PBEsol predicts that Ti2Fe4GeC [R-3m, rhombohedral] (lattice fixed to that of Ti2Fe4SnC) has a calculated band gap of 0.00 eV.

r²SCAN gives HfMoSi2C4 [P3m1, trigonal] (biaxially strained by -3% in the (0001) plane, cell otherwise fixed) a calculated band gap of 0.00 eV.

In experiments on GaTe0.5Se0.5 (alloy, monoclinic, C2/m), the band gap is 1.8 eV (nanostructure, photoluminescence). GW (G0W0 from PBE) gives Ga2TeSe [P-6m2] (at 3 GPa) (remark: doubtful: the step to a band edge, which was taken from another method's bands, may not hold here) a calculated band gap of 0.64 eV.

PBE+U predicts that TmLi2In [Fm-3m, cubic] (remark: doubtful: the cell isn't fully relaxed) has a calculated band gap of 0.00 eV.

PBE predicts that ordered PbSn2S1.5Se1.5 [P2/m, monoclinic] (biaxially strained by +1.6% in the (001) plane, cell otherwise fixed) has a calculated band gap of 0.00 eV.

r²SCAN predicts that Ba2RuSnO6 [Fm-3m] (at 6 GPa) has a calculated band gap of 0.00 eV.

LAK gives Ba2HfRuO6 [P4/mmm] (-1.6% biaxial strain in the (001) plane) (remark: not the ground state) a calculated band gap of 0.00 eV.

PBEsol gives W3CrN4 [P3m1, trigonal] a calculated band gap of 0.00 eV.

rev-vdW-DF2 predicts that ordered SnS0.25Se0.25Te1.5 [Pm, monoclinic] (lattice fixed to that of Mo4SSeTe6) has a calculated band gap of 0.00 eV.

Measurements on MgZn2O3 (alloy, P63mc) find a band gap of 3.99 eV (film, optical transmission). mBJ gives MgZn2O3 [Cm] a calculated band gap of 3.28 eV.

vdW-DF predicts that alpha-MgH2 [P42/mnm] has a calculated band gap of 4.17 eV.

r²SCAN gives TiIrO4 [Cmmm] (+1.5% uniaxial strain along [001]) a calculated band gap of 0.00 eV.

r²SCAN gives NiAl2 [P-3m1] (+1.5% biaxial strain in the (0001) plane) a calculated band gap of 0.00 eV.

HSE06 predicts that Sr2PbSnO6 [Fm-3m, cubic] has a calculated band gap of 1.06 eV.

LDA predicts that Sr3CdIrO6 [R-3c, rhombohedral] has a calculated band gap of 0.00 eV.

PBE predicts that cubic perovskite YAlO3 [Pm-3m] (at 5 GPa) has a calculated band gap of 2.95 eV.

PBE predicts that InB4N4P [R3m, rhombohedral] has a calculated band gap of 0.00 eV.

Experimentally, In0.5Ga0.5P (alloy, F-43m) has a band gap of 1.9 eV (295 K). PBE0@PBE gives ordered In0.5Ga0.5P [P3m1, trigonal] a calculated band gap of 2.17 eV.

LDA predicts that CuPTe2 [R3m] (at 4 GPa) has a calculated band gap of 0.00 eV.

HSEsol gives a 2D slab of YSnSbS4 a calculated band gap of 1.30 eV.

When unstrained ZnTe (F-43m) is measured, the band gap is 2.26 eV. LDA predicts that ZnTe [F-43m] (-1.5% uniaxial strain along [110]) has a calculated band gap of 0.80 eV.

HSE06 predicts that GeBiSb3Te7 [P3m1, trigonal] (remark: doubtful: the step to a band edge, which was taken from another method's bands, may not hold here) has a calculated band gap of 0.44 eV.

Experimentally, ZnS (P63mc) has a band gap of 3.91 eV (2H, 2 K, gap at Gamma). r²SCAN predicts that 2H-ZnS (input structure: wurtzite (B4)) has a calculated band gap of 2.64 eV.

In experiments on Sr2GaNbO6 (I4/m), the band gap is 3.8 eV (powder, diffuse reflectance). PBEsol gives Sr2GaNbO6 [P4/mmm, tetragonal] a calculated band gap of 0.76 eV.

PBEsol predicts that LaHf2TaO8 [I-4] has a calculated band gap of 3.87 eV.

Measurements on unstrained HgSe (F-43m) find a band gap of 0.0 eV (zero-gap material). r²SCANh predicts that zinc-blende HgSe ((111) plane strained biaxially by +2.4%) (remark: doubtful: the step to a band edge, which was taken from another method's bands, may not hold here) has a calculated band gap of 0.25 eV.

SCAN predicts that LiTiPt2 [Fm-3m, cubic] has a calculated band gap of 0.00 eV.

LDA (VWN) predicts that ordered Sn0.5Ge0.5O [P4/nmm, tetragonal] ((001) plane strained biaxially by -0.8%) has a calculated band gap of 0.78 eV.

PBEsol predicts that Hf3Nb2WN6 [Cmmm] has a calculated band gap of 0.00 eV.

LDA gives ordered InTe0.5S0.5 [Ima2, orthorhombic] (uniaxially strained by -1% along [100]) a calculated band gap of 0.00 eV.

HSE06 gives ordered WSe0.25Te1.75 [P3m1, trigonal] a calculated band gap of 0.83 eV.

PBE gives Co2PtPd [Cmmm] (spins alternating (001) planes) a calculated band gap of 0.00 eV.